Ta2Si3C4Ge (space group I-4m2) / GGA-PBEsol (remark: without LO-TO splitting) / top zone-centre optical mode 759 1/cm
Al4NiPtRh2 (space group R-3m), [1-100], [0001] shear strain component = +1.5% / r²SCAN (remark: without LO-TO splitting) / top zone-centre optical mode 339 1/cm
gray tin (Sn), biaxial ε∥ = -0.5%, (110) plane / HSE (remark: without LO-TO splitting) / top zone-centre optical mode 197 1/cm; vs measured: Sn (diamond cubic (alpha-Sn), Fd-3m): highest zone-centre phonon 198 cm⁻¹ (film, 300 K, Raman spectroscopy)
NiFePt2Ca4N2 (space group I4/mmm), biaxial ε∥ = -0.8%, (001) plane / r²SCAN (remark: without LO-TO splitting) / top zone-centre optical mode 799 1/cm
Zn2Zr6P (space group P-62m) / GGA-PBEsol (remark: without LO-TO splitting) / top zone-centre optical mode 370 1/cm
TlIrZrMg (space group F-43m) / CAM-B3LYP (remark: without LO-TO splitting) / top zone-centre optical mode 278 1/cm
Zn2ZrMg (space group P4/mmm) / HSE (remark: without LO-TO splitting) / top zone-centre optical mode 232 1/cm
Ga2MgSe4 (space group P-42m) / GGA-PBEsol (remark: without LO-TO splitting) / top zone-centre optical mode 298 1/cm